Simulation summary

MoRu2Zn (Fm-3m); PBEsol; formation energy -0.05 eV/atom
BiTe (bismuth monotelluride) (Fm-3m), -0.75% biaxial strain in the (001) plane; PBEsol; volume 32.1 Å³/atom [experiment: unstrained BiTe (Fm-3m): volume = 33.85 Å³/atom (diffraction)]
Mg3Ag4Al (I4/mmm); PET-MAD-S 1.6 (machine-learned potential); formation energy -0.20 eV/atom
CaPS3 (R-3); PET-OMat-S+D3(BJ) (machine-learned potential); bulk modulus 27 GPa
La2ScAlO6 (R-3); GW (G0W0 from PBE); computed smallest direct gap 7.278 eV; median energy of the optical transitions 11.51 eV
Nb2CSe2 (R-3m), started as R-3m; rVV10; lowest optical phonon at the zone centre (negative if imaginary) 103.1 cm⁻¹
C3H5AuClN (P21/m), at 8 GPa; r²SCAN+D3(BJ); electron effective mass 1.52 m_e
La2SnBr2 (R-3m); r²SCAN+rVV10; volume 35.8 Å³/atom
Nb6MoPd (I4/mmm); MACE-MPA-0 (machine-learned potential); shear modulus (Hill average) 49.00 GPa; Young's modulus (Hill average) 136.3 GPa; elastic constant C11 267.4 GPa; elastic constant C12 189.5 GPa; elastic constant C13 159.7 GPa; elastic constant C33 328.9 GPa
CsBaP (F-43m); BLYP (remark: without LO-TO splitting); highest zone-center phonon 145 cm-1
RhSn2 (Fm-3m); WC; density of states within about 0.2 eV of the Fermi level 0.407 states/eV per atom; mean Fermi velocity 8.015 10⁵ m/s
Y2CoIr2Ni (C2/m); MACE-MPA-0 (machine-learned potential); formation energy -0.60 eV/atom